Crystal	Symmetry	Case	Method	Remark	Result	lab value
AcIr$_3$Ga$_2$ intermetallic	P6/mmm	-	linear response in r2SCAN	-	electron-phonon coupling λ 0.79	-
MgCd2Se3	Cmc21	bands: hse06, direction: fastest, kelvin: 300, field: 100, length: 50	ensemble Monte Carlo (on r2SCAN's valleys corrected by HSE06)	-	mean velocity of electrons over their first 50 nm at 100 kV/cm 2.76 10⁷ cm/s; electron mobility along the field by Monte Carlo 510 cm²/(V s)	-
CaAg$_{10}$Al$_2$ intermetallic	Fmmm	-	DFT-r2SCAN	-	density 8.15 g/cm³; energy above competing phases 20 meV/atom; cohesive energy 3.03 eV/atom; states at Fermi level 0.28 per eV per atom	-
MnO$_{14}$P$_4$V	P1	-	r2SCAN+U	the magnetic order is undecided	net moment 0.20 μB per atom	-
B$_3$Li$_2$Mn$_3$O$_9$	P$\bar{1}$	-	Meep, on r2SCAN+U with the gap of HSE06	-	wire grid's extinction ratio at 193 nm 5.6 dB; wire grid's transmittance at 193 nm 68 %	-
antimony oxysulfide	P$\bar{1}$	-	HSE06+D3	-	calculated least direct gap 1.79 eV; calculated band gap with spin-orbit coupling 1.74 eV; density 5.20 g/cm³; energy above competing phases -3 meV/atom	density = 4.7 g/cm³ (kermesite)
gadolinium orthogallate	Pnma	-	Meep, on r2SCAN with the gap of HSE06	-	wire-grid extinction ratio at 193 nm 15.0 dB; wire-grid transmittance at 193 nm 36 %	-
Ti3InN	Pm-3m	-	DFT-r2SCAN	-	shear modulus 68 GPa; Young's modulus 177 GPa	-
ordered Hf$_{0.5}$Ti$_{0.5}$C	R$\bar{3}$m	-	G0W0@r2SCAN	-	lifetime of electrons at 2 eV by G0W0 18.4 fs; inelastic mean free path of electrons at 2 eV by G0W0 9.2 nm; inelastic mean free path of electrons at 5 eV by G0W0 1.6 nm; lifetime of holes at 2 eV by G0W0 15.5 fs; inelastic mean free path of holes at 2 eV by G0W0 8.4 nm	-
HfVO4	C2/m	-	r2SCAN+U	-	shear modulus 53 GPa; Young's modulus 143 GPa	-
Pt9In2Pb	P4/mmm	-	DFT-r2SCAN	-	net moment 0.00 μB per atom	-
CuFeO$_3$SSr$_2$	P4/nmm	-	DFT-r2SCAN	-	largest atomic moment 3.61 μB; magnetisation 0.00 T; lead of parallel spins over the best other order -260 meV per magnetic atom	ordered moment = 3.42 μB (for Fe, 1.5 K, neutron powder diffraction)
Ba$_2$PdSn$_3$ intermetallic	Fmmm	-	DFT-r2SCAN	-	energy of formation -0.76 eV per atom	-
neodymium thulium oxide (Nd$_3$TmO$_6$)	R$\bar{3}$	-	DFT-r2SCAN	-	energy of formation -3.72 eV per atom	-
V$_2$NiGa intermetallic	Immm	-	DFT-r2SCAN	-	bulk modulus 153 GPa	-
barium tungsten oxide (BaW$_2$O$_6$)	Pmma	-	DFT-HSE06	the magnetic order is undecided	largest atomic moment 0.27 μB; magnetisation 0.00 T; lead of parallel spins over the best other order -19 meV per magnetic atom	-
perovskite samarium scandate	-	-	r2SCAN, of the electrons alone, at long wavelengths	-	birefringence 0.057; refractive index 2.114	SmScO3 (Pnma): refractive index = 2.07 (film, ellipsometry at 400 nm)
ThMn$_2$Co$_3$ intermetallic	P6/mmm	-	DFT-r2SCAN	-	energy of formation -0.07 eV per atom	-
VPd intermetallic	P4/mmm	-	DFT-PBEsol	-	net moment 0.00 μB per atom	-
ordered SrSe$_{0.25}$S$_{0.75}$	C2/m	-	DFT-r2SCAN	-	shear modulus 34 GPa; Young's modulus 82 GPa	-
NaCuZrS3	Pnma	-	HSE06, on the structure from r2SCAN	-	electronic permittivity in HSE06 6.21	-
AgF$_6$GeRb	P312	-	r2SCAN+rVV10	-	calculated least direct gap 3.39 eV	-
BrLa$_5$Se$_4$	R$\bar{3}$m	-	r2SCAN, with independent particles	-	film's extinction coefficient k at 365 nm 0.42; film's refractive index n at 365 nm 1.39	-
InHf3N2	P63/mmc	-	r2SCAN, for the best-conducting or the mean polarisation	above a zero of ε1 at 0.59 eV that is too damped to count	energy of the lowest plasmon for the best-conducting or the mean polarisation 15.11 eV	-
zircon-type thorium silicate	-	-	DFT-HSE06	-	calculated least direct gap 7.03 eV	-
tantalum molybdenum oxide (Ta$_{12}$MoO$_{33}$)	C2	-	DFT-HSE06	-	net moment 0.00 μB per atom	-
HfCuGa intermetallic	P6$_3$/mmc	-	r2SCAN+rVV10	-	net moment 0.00 μB per atom	-
magnesium orthogermanate	R$\bar{3}$	-	DFT-HSE06	-	volume 13.4 Å³ per atom	Mg2GeO4 (Fd-3m): volume = 10.01 Å³/atom (diffraction)
zinc indium fluoride (Zn$_3$In$_2$F$_8$)	R$\bar{3}$m	-	DFT-r2SCAN	-	energy of formation -2.32 eV per atom	-
As$_2$OS$_2$	P$\bar{1}$	-	r2SCAN+D4	-	bulk modulus 19 GPa	-
LiAlSi	F-43m	-	DFT-r2SCAN	-	net moment 0.00 μB per atom	-
InAl3As4	P-43m	-	DFT-r2SCAN	-	bulk modulus 71 GPa	-